{"formula": "WMo2Co2", "sg": "I4mm, No. 107", "xc": "v2-sregTM", "density of states within about 0.2 eV of the Fermi level [states/eV per atom]": 0.547, "spin polarisation near the Fermi level [%]": -46.37, "largest spin moment on one atom [μB]": 1.098}
{"formula": "RbTaF6", "sg": "R-3m, No. 166", "xc": "PBEsol", "calculated band gap [eV]": 6.33}
{"formula": "Zr2PtNiSi4", "sg": "Cmc21, No. 36", "case": "+0.75% (001) biaxial strain", "xc": "PBEsol", "volume [Å³ per atom]": 15.6}
{"formula": "Y3Co2Sn4", "sg": "P-6, No. 174", "xc": "AM05", "remark": "doubtful: it includes the strain energy of another functional's geometry", "energy of formation [eV per atom]": -0.56}
{"formula": "LaPdIn", "sg": "P-6m2, No. 187", "xc": "r²SCAN", "volume [Å³ per atom]": 25.4}
{"formula": "Si5Se6", "sg": "C2/m, No. 12", "xc": "OFR2", "remark": "doubtful: it includes the strain energy of another functional's geometry", "energy of formation [eV per atom]": -0.05}
{"formula": "Mg3La3NiPd2", "sg": "P-62m, No. 189", "xc": "TASK", "density of states within about 0.2 eV of the Fermi level [states/eV per atom]": 0.694}
{"formula": "ZnS", "sg": "P3m1, No. 156", "xc": "PET-OMAD-S (machine-learned potential)", "volume [Å³ per atom]": 19.2, "observed": "ZnS (16-layer polytype, P63mc): volume 19.78 Å³/atom (diffraction)"}